Calculated properties

With r2SCAN, we obtain for Cs2RbBiF6 (Fm-3m) an electronic permittivity by r2SCAN of 2.26.
With r2SCAN, we obtain for LuO3Ti (R32) (without spin polarization) a volume of 12.0 Å³ per atom.
Calculations on OSTh (P4/nmm) with r2SCAN yield a net magnetic moment of 0.00 μB per atom.
With r2SCAN+U, we obtain for Sr6Fe2O9 (Cmmm) a volume of 15.0 Å³ per atom.
Calculations on CuHfKSe3 (Cmcm) (gap: HSE06, wavelength: 589, thickness: 500) with r2SCAN+rVV10 with independent particles and HSE06's gap, where absorption reaches 1 per μm (remark: by direct transitions alone, 0.08 eV above the indirect gap) yield a photon energy at which absorption reaches 1 per μm of 1.19 eV.
Calculations on Hf3W2Ge3C (P63/mcm) with r2SCAN yield a net magnetic moment of 0.00 μB per atom.
With HSE06, we obtain for Ba2Lu2O5 (Cmcm) a calculated band gap of 3.96 eV.
Calculations on Cl6Cs2HgNi (I4/mmm) with r2SCAN yield a formation energy of -1.48 eV per atom.
Calculations on Ge5N8Sr2 (P1) with r2SCAN yield a volume of 14.5 Å³ per atom.
Calculations on Cu2Se4SnZn (I-42m) with r2SCAN+rVV10 yield a density of 5.72 g/cm³, an energy above competing phases of 11 meV/atom and a cohesive energy of 3.48 eV/atom. In experiments on Cu2Se4SnZn (I-42m), the density is 5.67 g/cm³ (stannite, 298 K).
Calculations on K2ZnMnF6 (Fm-3m) with HSE06 yield a calculated least direct gap of 4.57 eV.
Calculations on Cs3Co2I9 (P63/mmc) (no spin) with r2SCAN+rVV10 yield a density of 5.15 g/cm³ and a cohesive energy of 2.68 eV/atom.
With PBEsol with Hubbard-I f levels, we obtain for Br2EuHO (P21/m) a calculated gap in the Hubbard-I limit, where it is zero or a 4f level sets it of 2.0 eV.
With PBE, we obtain for K3TaTe4 (P-421c) a density of 4.10 g/cm³ and a cohesive energy of 3.34 eV/atom.
Calculations on InTa5 (P4/mmm) with PBE yield a net magnetic moment of 0.00 μB per atom.
Calculations on KMn4AsSe3 (Pmc21) with r2SCAN yield a density of 4.08 g/cm³ and a cohesive energy of 3.53 eV/atom.
With r2SCAN, we obtain for AlRu3Sn2 (P-3m1) a volume of 15.3 Å³ per atom.
Calculations on LuCd2TaO6 (R3) with r2SCANh yield a net magnetic moment of 0.00 μB per atom.
Calculations on F6La3N (Imm2) with r2SCAN yield a volume of 15.7 Å³ per atom.
With r2SCAN, we obtain for BaKSb (F-43m) a formation energy of -0.98 eV per atom.
Calculations on B4ReTh (Cmmm) with r2SCAN yield a density of 11.46 g/cm³, an energy above competing phases of -16 meV/atom, a cohesive energy of 6.96 eV/atom and a states at Fermi level of 0.21 per eV per atom.
Calculations on KLiTe (P63/mmc) with r2SCAN yield a volume of 31.2 Å³ per atom. When KLiTe (P4/nmm) is measured, the volume is 30.12 Å³/atom (diffraction).
With HSE06, we obtain for F6GaKRb2 (R3) a calculated least direct gap of 8.31 eV.
Calculations on AuK3O2 (Pnnm) with HSE06 yield a net magnetic moment of 0.00 μB per atom.
Calculations on C2Cl3NS2 (P21) with r2SCAN+D4 yield a density of 2.02 g/cm³ and an energy above competing phases of 185 meV/atom.
With PBE, we obtain for B2O3 (Pna21) a volume of 13.1 Å³ per atom. Experimentally, B2O3 (P3121) has a volume of 9.05 Å³/atom (diffraction).
With r2SCAN, we obtain for Be2Ga2Te5 (C2) a net magnetic moment of 0.00 μB per atom.
With r2SCAN+U, we obtain for LiNaO6V2 (C2/c) a calculated least direct gap of 3.54 eV.
Calculations on IrNb2Os4Ta (Cmmm) with r2SCAN yield a volume of 15.5 Å³ per atom.
With HSE06, we obtain for K3N2F9 (R32) a calculated band gap of 6.36 eV.
Calculations on Li2MoO3 (C2/m) with r2SCAN+U yield a calculated least direct gap of 1.42 eV.
With r2SCAN, we obtain for Sr2Ca3N6 (C2/m) a calculated band gap of 0.00 eV.